Calculated properties

Q: What does DFT (r2SCAN) give for Nb14BeAl6C7 (space group P63/m)?
A: The bulk modulus B is 183 GPa.

Task: estimate the DFT (r2SCAN) result for MoO2 (space group Pbcn).
Answer: average volume per atom 10.8 Å3/atom
Experiment gives MoO2 (P21/c) a volume of 10.96 Å³/atom (diffraction).

Q: What does DFT (r2SCAN) give for monoclinic Ba4Ge3O10 (space group C2)?
A: The formation energy from the elements is -2.55 eV per atom.

Q: What does r2SCAN+rVV10 give for TlDy2InSe4 (space group R-3m) (remark: 4f moments left out)?
A: The net magnetic moment μ is 0.00 μ_B/atom.

Q: What does DFT (r2SCAN) give for orthorhombic RbCa3Ge4 (space group Pmmn)?
A: The mass per unit volume is 3.79 g/cc, the signed distance to the hull of all other phases (positive above) is 33 meV atom⁻¹, the cohesive energy (E_coh) is 3.42 eV per atom and the D(EF) is 0.23 per eV per atom.

Task: estimate the DFT (r2SCAN) result for the triclinic Cs24Sn7As2Te23 (-111) surface (space group P1).
Answer: specific surface energy 0.18 J/m²

Q: What does hybrid DFT (HSE06) give for Lu8Hf3Se18 (space group C2/m)?
A: The calculated band gap is 1.77 eV.

Task: estimate the DD-r2SCANH with spin-orbit coupling result for monoclinic zinc antimony nitride (space group C2/m).
Answer: smallest vertical gap relative to the band gap Eg, both from DD-r2SCANH 0.31 eV

Task: estimate the DFT (r2SCAN) result for CaMn(BO3)2 (space group R-3).
Answer: formation energy from the elements -2.64 eV per atom

Q: What does DFT (r2SCAN) give for rhombohedral Rb4Bi2Hf2O9 (space group R-3m)?
A: The average volume per atom is 18.0 Å3/atom.

Task: estimate the r2SCAN+rVV10 result for the half-Heusler titanium cobalt antimonide (331) surface (spin polarization neglected) (remark: may be polar).
Answer: specific surface energy 2.33 J/m²

Q: What does DFT (r2SCAN) give for tetragonal MnHf4N5 (space group I4/m)?
A: The elastic shear modulus is 164 GPa and the modulus of elasticity in tension is 406 GPa.